First-principles data

With DFT-LDA, we obtain for InGa3AsBi3 [R3m] (keeping the InGa3AsSb3 lattice) an electronic DOS in a window of about ±0.2 eV centered on the Fermi energy of 0.120 states/eV per atom. Calculations on NbIr3 [Pm-3m] (under uniaxial strain of +3% in the [111] direction, other dimensions fixed) with hybrid DFT (HSE06) yield a theoretical energy gap of 0.0 eV. Calculations on gamma-CsSnBr3 with r2SCAN+D3(BJ) (remark: doubtful: it includes the strain energy of another functional's geometry) yield a heat of formation of -1.5 eV/atom. Calculations on InGaSSe2 [Cc] ((010) biaxial strain, ε∥ = -1.5%, ε⊥ = 0) with vdW-DF yield a ΔE vs. the undeformed cell of 2.622 meV per atom and a half-trace of the in-plane stress tensor (compression negative) of -0.994 GPa. With hybrid DFT (HSE06), we obtain for NiAlSn [F-43m] a bulk elastic modulus of 118 GPa. In the lab, PdSeO3 (P21/m) shows a = 3.888, b = 6.417, c = 6.105 Å (single crystal, 193 K, single-crystal X-ray diffraction, on the paper's own axes). With r2SCAN+rVV10, we obtain for PdSeO3 [P21/m] (under biaxial strain of -2.4% in the (001) plane) a cell length a of 3.783 Å, a lattice parameter b of 6.213 Å, a unit cell dimension c of 6.350 Å, a ρ of 5.259 g/cm³, an average nearest-neighbour interatomic distance of 1.781 Å and a min. Pd–1NN distance of 2.007 Å. Calculations on K2S2O5 [P21/m] (under biaxial strain of -0.75% in the (001) plane) with DFT (PBEsol) yield a ΔE vs. the undeformed cell of 0.325 meV per atom and a half-trace of the in-plane stress tensor (compression negative) of -0.393 GPa. With optB88-vdW, we obtain for Ca2Li3Ga [Cm] (keeping the Ca2Au3Ga lattice) an electronic DOS in a window of about ±0.2 eV centered on the Fermi energy of 0.659 states/eV per atom. Calculations on MgCu2SiO3Se [Cm] with DFT (PBEsol) yield a Debye characteristic temperature from elastic data of 289.4 K. Calculations on FeO [Cmcm] with DFT (r2SCAN) yield a net spin moment of 0.0 Bohr magnetons per atom. With DFT (r2SCAN), we obtain for SnZn4Te5 [P3m1] a cell volume per atom of 31 Å³ per atom. With DFT (PBEsol), we obtain for Sc2Ga2AlAs5 [I-4m2] (remark: without LO-TO splitting) a highest Γ-point phonon frequency of 351 cm-1. With hybrid DFT (HSE06), we obtain for BaMnP [P4/nmm] (remark: doubtful: it relaxed to a cell whose proportions differ from the given one's by over 8%) a bulk elastic modulus of 27 GPa. Calculations on Al2NP [R3m] with DFT-LDA yield a C44 of 49.73 GPa, a Poisson's ratio from the Hill-averaged bulk and shear moduli of 0.289, a HV (empirical estimate) of 8.531 GPa, a longitudinal wave speed cL in a polycrystal of 8.245 km s⁻¹, a vt (polycrystal) of 4.491 km s⁻¹ and a Debye characteristic temperature from elastic data of 609.3 K. With DFT (PBEsol), we obtain for TaGe [P-6m2] (remark: doubtful: the cell is unstable against strain in DFT) a C11 of 163.0 GPa, a C12 of 206.5 GPa, a C13 of 156.8 GPa, a C33 of 326.4 GPa and a C44 of 126.8 GPa. Calculations on MgCu2SiS2Se2 [Fmm2] with DFT (r2SCAN) yield a bulk elastic modulus of 73 GPa. With DFT (PBEsol), we obtain for Li5H4F [R-3m] a cell volume per atom of 8 Å³ per atom. With r2SCAN+rVV10, we obtain for LaCo3Pd2 [Cmmm] (-3% uniaxial strain along [010], other dimensions held) an electronic DOS in a window of about ±0.2 eV centered on the Fermi energy of 0.807 states/eV per atom, a spin polarisation near the Fermi level of -66.33 %, a largest on-site spin moment of 1.896 Bohr magnetons, a ΔE vs. the undeformed cell of 9.546 meV per atom and a uniaxial stress (+ tensile, − compressive) of -6.656 GPa. Calculations on inverse perovskite Sr3SnO ((001) biaxial strain, ε∥ = +2.4%, ε⊥ = 0) with HSEsol yield a ΔE vs. the undeformed cell of 12.93 meV per atom and a half-trace of the in-plane stress tensor (compression negative) of 2.916 GPa. With MS2, we obtain for V2PdN [P63/mmc] a cell volume per atom of 11 Å³ per atom. Calculations on Cu2HgGeS2Te2 [Fmm2] with WC yield a theoretical energy gap of 0.0 eV. With HSE06+D3(BJ), we obtain for TiZrS3Se [Cm] (on the lattice of HfZrS3Se) a theoretical direct gap Eg,dir of 1.046 eV. With mBEEF, we obtain for C54 RuAl2 (+0.75% strain applied along the [010] axis) a ΔE vs. the undeformed cell of 0.646 meV per atom and a uniaxial stress (+ tensile, − compressive) of 2.342 GPa. Calculations on ZnInAlSeS3 [P1] with DFT (PBEsol) yield a cell volume per atom of 23 Å³ per atom.